First-principles data

the Li2(BF4)F(110) surface [C2/c] was studied in r2SCAN meta-GGA, where its surface energy per unit area equals 0.3 J m-2.

Within r2SCAN meta-GGA, Zr8C5 [R-3m] is found to have a D_calc of 6.27 g cm⁻³, an E_compound − E_competing phases of 26 meV atom⁻¹, an E_coh per atom of 7.26 eV/atom and a Fermi-level density of states of 0.30 per eV per atom.

Within r2SCAN meta-GGA, Y8CrNi8Bi7 [F-43m] is found to have a heat of formation of -0.6 eV/atom.

The (130) surface of Zr4PbC2 [Cmcm] was studied in r2SCAN+rVV10, where its surface energy per unit area equals 1.7 J m-2.

PtSnO4 [Cmmm] was studied in HSE06 hybrid DFT, where its net magnetization equals 0.0 μB per atom.

Within r2SCAN+rVV10, K3NaHf2Se6 [C2/m] (no spin) is found to have a V/N of 26 A^3/atom.

Ni4SiP [Pnma] was studied in r2SCAN meta-GGA, where its net magnetization equals 0.0 μB per atom.

Co2B (dicobalt boride) [I4/mcm] was studied in r2SCAN+rVV10, where its D_calc equals 8.34 g cm⁻³, its E_compound − E_competing phases equals 7 meV atom⁻¹, its E_coh per atom equals 5.62 eV/atom and its Fermi-level density of states equals 0.41 per eV per atom. Experiment gives it a density of 8100 kg/m³.

Within r2SCANh, Zn11SnMo12O48 [C2] is found to have a calculated E_gap with SO coupling of 1.04 eV, a D_calc of 5.84 g cm⁻³ and an E_compound − E_competing phases of 18 meV atom⁻¹.

Ca3In2Ge3O12 garnet was studied in HSE06 hybrid DFT, where its V/N equals 13 A^3/atom.

Within HSE06 hybrid DFT, Zn2GaO2N [Cmc2_1] is found to have a calculated smallest direct gap of 2.41 eV and a calculated E_gap with SO coupling of 2.41 eV.

Pa3Mn2Al3 [C2/m] was studied in r2SCAN meta-GGA, where its shear modulus G equals 59 GPa and its modulus of elasticity equals 148 GPa.

Within the study of a defect in HSE06 (with r2SCAN's lattice and size correction), Be_Ge in Be2GeSiN4 [I-4] is found to have a donor level below the CBM (HSE06) of 4.00 eV, a HSE06 defect acceptor level above the VBM of 1.01 eV and a HSE06 energy separation between the deepest defect level and the nearest band edge of 1.65 eV.

Bi7Ta3O18 [P1] was studied in r2SCAN with spin-orbit coupling, where its spin splitting at the top of the valence band with the r2SCAN meta-GGA equals 10 meV, its coefficient of the k-linear term in the valence-band-edge spin splitting calculated with r2SCAN equals 0.06 eV Å, its proportion of Rashba-type spin texture at the VB edge calculated with r²SCAN equals 7 %, its proportion of spin along one axis at the top of the valence band (r2SCAN meta-GGA) equals 80 % and its r²SCAN-calculated overall uniaxial share of spin polarisation at the valence band edge equals 80 %.

MgZrN2 [I4_1/amd] was studied in r2SCAN meta-GGA, where its D_calc equals 5.22 g cm⁻³, its E_compound − E_competing phases equals -112 meV atom⁻¹ and its E_coh per atom equals 5.85 eV/atom.

2H epsilon-gallium selenide was studied in r2SCAN+rVV10, where its heat of formation equals -0.7 eV/atom. Experimentally, it has a formation enthalpy of -159 kJ/mol (298 K).